Calculated properties

According to PET-OMat-S (machine-learned potential), Cr₃CoAs₄ [No. 10] has a lowest optical phonon frequency at Γ (imaginary shown as negative) of -99.77 1/cm.
According to LDA, Ag4SSe [Amm2] (remark: doubtful: it includes the strain energy of another functional's geometry) has an E_form of 0.07 eV per atom.
At the PBE level, VTaO₄ [No. 65] (+0.5% biaxial strain parallel to (100)) shows a magnetic moment of 0.33 μB per atom.
According to PBE, a nanosheet of ordered WSe₁.₅S₀.₅ (uniaxially strained by +1% along a shortest lattice vector) has a lattice parameter a of 6.635 angstrom, a b lattice parameter of 11.36 angstrom, a ⟨d_NN⟩ of 2.482 angstrom, a thickness between the outermost atoms of 3.441 angstrom, a distance from tungsten to the closest atom in its first coordination shell of 2.412 angstrom and a longest W bond length in the first coordination shell of 2.561 angstrom.
At the LDA+SOC level, TiNbCN [No. 123] shows a DOS near E_F (about ±0.2 eV) of 0.363 states/eV per atom and an average electron speed at the Fermi level of 7.472 10⁵ m/s.
According to PBE, ordered Si₁.₅Ge₁.₅N₄ [No. 6] (-2.4% biaxial strain parallel to (001)) (remark: doubtful) has a hole effective mass m_h* harmonically averaged over directions of 6.088 m0 and a strain energy per atom of 17.29 meV/atom.
According to r2SCAN, wolframite-type ScTaO₄ [No. 13] has an E_form of -3.49 eV per atom.
According to PBEsol, zinc-blende GaAs [F-43m] has an atomic volume of 22.7 Å³ per atom. Experiment gives it a volume of 22.59 Å³/atom (diffraction).
According to PBEsol, SnSi₅Ge₆ [No. 25] (-1.5% uniaxial strain parallel to [100]) has a longest Ge bond length in the first coordination shell of 2.608 angstrom and a mean transverse normal strain of 0.299 %.
At the r2SCAN level, Fe₂Co₃Ag₃ [No. 99] shows a DOS near E_F (about ±0.2 eV) of 0.616 states/eV per atom, a spin polarization P close to the Fermi level of -63.68 % and a largest local spin magnetic moment μ_spin of 3.155 μ_B.
According to CHGNet 0.3.0+D3(BJ) (machine-learned potential), KYS2 [R-3m] (remark: without LO-TO splitting) has a highest Γ-point phonon frequency of 242 1/cm.
At the GW (G0W0@PBE) level, ordered Si₀.₅Ge₀.₅ [No. 119] shows a computed smallest valence-to-conduction band gap at the same k-point of 1.046 eV.
According to AM05, Mg2Zn3Se5 [R3m] has a hole effective mass m_h* harmonically averaged over directions of 0.344 m0, a shear modulus (VRH average) of 20.18 GPa, a Hill-averaged Young's modulus of 53.72 GPa, a c11 of 81.27 GPa and a c12 of 41.60 GPa.
At the PBE+D3(BJ) level, ordered Mg₀.₅Zn₀.₅Te [No. 115] ((110) in-plane biaxial strain of +2.4%, no out-of-plane cell relaxation) shows a hole effective mass m_h* harmonically averaged over directions of 0.271 m0.
At the PET-OMat-S (machine-learned potential) level, TiW₂NbO₈ [No. 35] (remark: doubtful: it relaxed to a cell whose proportions differ from the given one's by over 8%) shows a lowest optical phonon frequency at Γ (imaginary shown as negative) of -146.1 1/cm.
At the PBEsol level, PbSnO3 [I4/m] (-2% biaxial strain in the (001) plane) shows a lattice parameter a of 12.93 angstrom, a unit-cell parameter c of 3.964 angstrom, a D_calc of 7.494 g/cc, a ⟨d_NN⟩ of 2.037 angstrom, a distance from tin to the closest atom in its first coordination shell of 1.953 angstrom and a longest Sn bond length in the first coordination shell of 2.199 angstrom. Measurements on unstrained PbSnO3 (phase not stated) find a density of 8.1 g/cm³.
At the PET-MAD-S 1.6+D3(BJ) (machine-learned potential) level, trigonal Te [No. 154] (+0.8% biaxial strain parallel to (0001)) shows a strain energy per atom of 0.319 meV/atom and a half-trace of the in-plane stress tensor (compression negative) of 0.181 GPa.
According to PBE, Ni₂VSb [No. 225] (remark: doubtful: the cell is unstable against strain in DFT) has a c11 of 136.9 GPa, a c12 of 165.0 GPa and a c44 of 61.48 GPa.
According to r2SCAN+D3(BJ)-ATM, Nb₃WO₈ [No. 12] has a DOS near E_F (about ±0.4 eV) of 0.426 states/eV per atom.
At the PBE level, CaTiO3 [Pm-3m] (on the lattice of CaZrO3) (remark: doubtful) shows a hole effective mass m_h* harmonically averaged over directions of 1.363 m0.
At the PBE+U level, Cs₂RbCoF₆ [No. 2] shows a magnetic moment of 0.40 μB per atom.
At the SevenNet-0+D3(BJ) (machine-learned potential) level, Al5PAs4 [R3m] shows a lowest optical phonon frequency at Γ (imaginary shown as negative) of 52.03 1/cm.
At the r2SCAN level, GaAl₅P₃As₃ [No. 156] shows an E_form of -0.65 eV per atom.
At the PBEsol level, MgZn₅O₆ [No. 146] (+1.5% biaxial strain parallel to (101̄0)) shows a unit-cell parameter c of 15.86 angstrom, a D_calc of 5.150 g/cc, a ⟨d_NN⟩ of 1.979 angstrom, a distance from magnesium to the closest atom in its first coordination shell of 1.974 angstrom, a longest Mg bond length in the first coordination shell of 1.985 angstrom and a relative change in the (101̄0) interplanar spacing of -1.630 %.